Calculated properties

With PBEsol, we obtain for MgCdZnO$_3$ (P2$_1$, monoclinic) (remark: doubtful: it relaxed to a cell whose proportions differ from the given one's by over 8%) a calculated bandgap of 0.93 eV.

In experiments on InAs0.5Sb0.5 (alloy, zinc blende, F-43m), the band gap is 0.11 eV (film, 5 K, magneto-infrared transmission). With LDA (VWN), we obtain for ordered InAs$_{0.5}$Sb$_{0.5}$ (P3m1, trigonal) a calculated bandgap of 0.00 eV.

Measurements on unstrained YN (Fm-3m) find a band gap of 1.5 eV. Calculations on B1 YN (-3% [110] uniaxial strain) with PBE (remark: doubtful: so small a gap may close between the k-points) yield a calculated bandgap of 0.05 eV.

With PBEsol, we obtain for Sc$_4$GeO$_8$ (C2/m, monoclinic) (using the Ga$_4$GeO$_8$ cell parameters) a calculated bandgap of 3.64 eV.

Calculations on Rb$_2$Mg$_2$SbBi (P4mm, tetragonal) (+2% [001] uniaxial strain) with HSE06@PBE yield a calculated bandgap of 1.13 eV.

With HSE06@PBE, we obtain for AgLiCl2 (R-3m) a calculated bandgap of 4.14 eV.

Calculations on Rb$_2$GeS$_3$ (C2/m, monoclinic) (-1% (100) biaxial strain) with PBE0@PBE yield a calculated bandgap of 4.04 eV.

Calculations on MgCu$_2$Se$_2$ (P-4m2, tetragonal) (+1% [100] uniaxial strain, lateral dimensions fixed) with PBE+D3(BJ) yield a calculated bandgap of 0.00 eV.